ordered ZrPtSe₃.₅Te₀.₅ (space group P3m1) | HSE06+D3(BJ) (remark: doubtful: it includes the strain energy of another functional's geometry) | E_form -1.0 eV/atom
HfZrCoSi₂ (space group I4̄m2) | DFT (LDA) | E_form -0.5 eV/atom
Sn₃Ge₃SeS₃Te₂ (space group P1), P1 order with 38% unlike pairs | DFT (r2SCAN) (remark: doubtful: it includes the strain energy of another functional's geometry) | E_form -0.2 eV/atom
VPt₂ (space group I4₁/amd) | DFT (r2SCAN) (remark: doubtful: it includes the strain energy of another functional's geometry) | E_form -0.5 eV/atom [experiment: VPt2 (Immm): formation enthalpy -111.6 kJ/mol, or -0.3856 eV/atom (direct synthesis calorimetry at 1473 K)]
C₂₃H₁₂F₃NO₆Te₄ (space group P1̄) | rVV10 | E_form -0.3 eV/atom
CuAg₆Sb₂ (space group P6̄2m) | SG4 | E_form 0.1 eV/atom
Pt2NiAuAl6 (space group P3m1) | vdW-DF2 (remark: doubtful: it includes the strain energy of another functional's geometry) | E_form -0.7 eV/atom
ErFeAl (space group Amm2) | DFT (PBE) | E_form -0.3 eV/atom
MnCu₃ (space group Pm3̄m) | DFT (PBEsol) (remark: not the ground state) | E_form 0.2 eV/atom
HfZn₃AlGa₂ (space group C2/m), C2/m order with 33% unlike pairs | r2SCAN+SOC (remark: doubtful: it includes the strain energy of another functional's geometry) | E_form -0.2 eV/atom
TiV₂CrC₄ (space group R3m) | DFT (r2SCAN) (remark: doubtful: a missing or small moment may come from starting with too little spin, or none) | E_form -0.5 eV/atom
Au₂HgSiSSe₃ (space group Cm) | DFT (r2SCAN) | E_form -0.2 eV/atom
WV₂S₄Se₂ (space group P6̄m2) | r2SCAN+D3(BJ) | E_form -0.9 eV/atom
CoVO₄ (space group P2/c) | DFT (PBEsol) | E_form -1.8 eV/atom
CaLaCu₂Pb₂ (space group P3̄m1) | MACE-MPA-0 (machine-learned potential) | E_form -0.4 eV/atom
Cd6Se5Te (space group P-3m1) | DFT (r2SCAN) | E_form -0.6 eV/atom
InGa₃Al₃Sb₇ (space group R3m) | PET-OMAD-S (machine-learned potential) | E_form -0.1 eV/atom
CaAgAsS₄ (space group I4̄) | hybrid DFT (HSE06) | E_form -0.7 eV/atom
HfZrCN (space group P4mm) | DFT (r2SCAN) | E_form -1.6 eV/atom
Ir₂NiCuAl₄ (space group Amm2) | DFT (r2SCAN) | E_form -0.7 eV/atom
Cd3Pb4S3Se4 (space group R3m) | DFT (r2SCAN) | E_form -0.7 eV/atom
NbMoB₂ (space group Amm2) | DFT (r2SCAN) | E_form -0.7 eV/atom
Sr4Zn3Ga (space group Pmm2) | DFT (LDA) (remark: doubtful: it relaxed to a cell whose proportions differ from the given one's by over 8%) | E_form -0.2 eV/atom
gahnite (ZnAl₂O₄) | DFT (PBEsol) | E_form -2.7 eV/atom [experiment: formation enthalpy -2071.1 kJ/mol (cubic, 298 K)]
CoRu₂Ni (space group P4/mmm) | DFT (PBEsol) | E_form 0.2 eV/atom
Ac₂NOCl (space group P3m1) | hybrid DFT (HSE06) (remark: doubtful: it includes the strain energy of another functional's geometry) | E_form -2.5 eV/atom
PtC (space group R3̄m) | r2SCAN-L (remark: doubtful: it includes the strain energy of another functional's geometry) | E_form 1.1 eV/atom
Li2CrBr4 (space group C2/m) | hybrid DFT (HSE06) | E_form -1.5 eV/atom
In₄Ga₂N₅As (space group P3m1) | MACE-MPA-0 (machine-learned potential) (remark: doubtful: it includes the strain energy of another functional's geometry) | E_form 0.0 eV/atom
LiNbFeSn (space group F4̄3m) | MS2 (remark: doubtful: it includes the strain energy of another functional's geometry) | E_form -0.2 eV/atom
HfZrVTe₆ (space group Cm) | rVV10 | E_form -0.6 eV/atom
Al3Se2S (space group P3m1) | SG4 (remark: doubtful: it includes the strain energy of another functional's geometry) | E_form -0.7 eV/atom